Calculated properties

With r²SCAN+D4, we obtain for NdPt2 (space group Fd-3m) a lattice parameter a of 7.735 angstrom. In the lab, it shows a = 7.694 Å (C15 Cu2Mg type).
Calculations on SrIn2O4 (space group Pnma) with DFT (PBEsol) yield a lattice parameter a of 9.810 angstrom and a unit-cell parameter c of 11.497 angstrom. Experimentally, it has a = 9.809, b = 3.265, c = 11.449 Å (diffraction, on the paper's own axes).
With vdW-DF-cx, we obtain for antifluorite Li2S (space group Fm-3m) a lattice parameter a of 5.707 angstrom. As measured, Li2S (Fm-3m) has a = 5.72 Å (cF12).
With B3LYP, we obtain for chiolite Na5Al3F14 a lattice parameter a of 7.079 angstrom and a unit-cell parameter c of 10.480 angstrom. In the lab, Na5Al3F14 (P4/mnc) shows a = 7.019, c = 10.41 Å (chiolite).
Calculations on CsBiGeS4 (space group P21/c) with revPBE+D3 yield a lattice parameter a of 6.481 angstrom, a b lattice parameter of 6.765 angstrom, a unit-cell parameter c of 19.006 angstrom and an angle β between lattice vectors a and c of 110.16 deg.
Calculations on Ca3Cr2Si3O12 (space group Ia-3d) with SCAN yield a lattice parameter a of 11.976 angstrom. In the lab, it shows a = 11.999 Å (garnet, 299 K, X-ray diffraction).
With AM05, we obtain for zinc-blende HgSe (space group F-43m) a lattice parameter a of 6.158 angstrom. As measured, it has a = 6.08 Å.
Calculations on long-period superstructure ε-Cu3Sn with r²SCAN+D4 yield a lattice parameter a of 5.455 angstrom, a b lattice parameter of 47.584 angstrom and a unit-cell parameter c of 4.262 angstrom. As measured, Cu3Sn (Cmcm) has a = 5.519, b = 47.768, c = 4.332 Å (293 K, diffraction, on the paper's own axes).
Calculations on Co2FeGa (space group Fm-3m) with RPBE yield a lattice parameter a of 5.772 angstrom. Experimentally, it has a = 5.737 Å (298 K).
With B3LYP, we obtain for AlB2-type ScB2 a lattice parameter a of 3.143 angstrom and a unit-cell parameter c of 3.549 angstrom. Experimentally, it has a = 3.148 Å (AlB2 type, X-ray powder diffraction).
With DFT-LDA, we obtain for bcc Na a lattice parameter a of 4.053 angstrom. Experiment gives it a = 4.225 Å.
Calculations on CsMnBr3 (space group P63/mmc) with rVV10 yield a lattice parameter a of 7.581 angstrom and a unit-cell parameter c of 6.407 angstrom. As measured, it has a = 7.609 Å (CsNiCl3 type).
Calculations on KBO2 (space group R-3c) with DFT (PBE) yield a lattice parameter a of 12.861 angstrom and a unit-cell parameter c of 7.537 angstrom. Measurements on KBO2 (R-3c) find a = 12.77, c = 7.35 Å.
Calculations on beta-Na2S2 (space group P63/mmc) with BLYP yield a lattice parameter a of 4.557 angstrom and a unit-cell parameter c of 10.551 angstrom. In experiments on it, a = 4.494, c = 10.228 Å (β, Li2O2 type, X-ray diffraction).
With revPBE+D3, we obtain for Tl2SnS3 (space group C2/m) (remark: D3 may have made this false) a lattice parameter a of 23.393 angstrom, a b lattice parameter of 3.943 angstrom, a unit-cell parameter c of 7.574 angstrom and an angle β between lattice vectors a and c of 97.16 deg.
Calculations on FeOCl (space group Pmmn) with HSE06 hybrid DFT yield a lattice parameter a of 3.312 angstrom, a b lattice parameter of 3.776 angstrom and a unit-cell parameter c of 8.853 angstrom. As measured, it has a = 3.302, b = 3.78, c = 7.917 Å (diffraction, on the paper's own axes).
With HSE06 hybrid DFT, we obtain for P2Se5 (space group P21/c) a lattice parameter a of 7.253 angstrom, a b lattice parameter of 22.402 angstrom, a unit-cell parameter c of 6.282 angstrom and an angle β between lattice vectors a and c of 115.40 deg.
With DFT-LDA, we obtain for FeTe2O5Br (space group P21/c) (remark: it relaxed far from the starting structure) a lattice parameter a of 13.320 angstrom, a b lattice parameter of 6.440 angstrom, a unit-cell parameter c of 13.848 angstrom and an angle β between lattice vectors a and c of 112.65 deg.
Calculations on rock-salt BaSe (space group Fm-3m) with PBE+D3 yield a lattice parameter a of 6.578 angstrom. When it is measured, a = 6.59 Å (rock salt).
With r²SCAN+D4, we obtain for trirutile ZnTa2O6 a lattice parameter a of 4.729 angstrom and a unit-cell parameter c of 9.179 angstrom.
Calculations on Hg3Se2Br2 (space group C2/m) with PBE0 yield a lattice parameter a of 18.089 angstrom, a b lattice parameter of 9.794 angstrom, a unit-cell parameter c of 9.967 angstrom and an angle β between lattice vectors a and c of 90.80 deg. When it is measured, a = 17.529, b = 9.408, c = 9.775 Å (on the paper's own axes).
With BEEF-vdW, we obtain for CePt2 (space group Fd-3m) a lattice parameter a of 7.850 angstrom. When it is measured, a = 7.71 Å (Cu2Mg type (C15)).
With HSEsol, we obtain for Na2In2GeSe6 (space group Cc) a lattice parameter a of 12.582 angstrom, a b lattice parameter of 8.226 angstrom, a unit-cell parameter c of 12.790 angstrom and an angle β between lattice vectors a and c of 108.48 deg.
Calculations on alpha-Ta5Si3 (space group I4/mcm) with HSE06 hybrid DFT yield a lattice parameter a of 6.512 angstrom and a unit-cell parameter c of 11.886 angstrom. In experiments on it, a = 9.86, c = 5.05 Å (tetragonal).